First-principles data

| Compound | Space group | expt. | Theory | Cell parameter a [Å] | Length of lattice vector c [Å] | Density [g/cc] | Average nearest-neighbor distance [Å] | Shortest interatomic distance d_min [Å] |
|---|---|---|---|---|---|---|---|---|
| Ti5RhSb2 | I4/mcm | a = 10.486 Å | r2SCAN | 10.44 | 5.220 | 6.834 | 2.670 | 2.610 |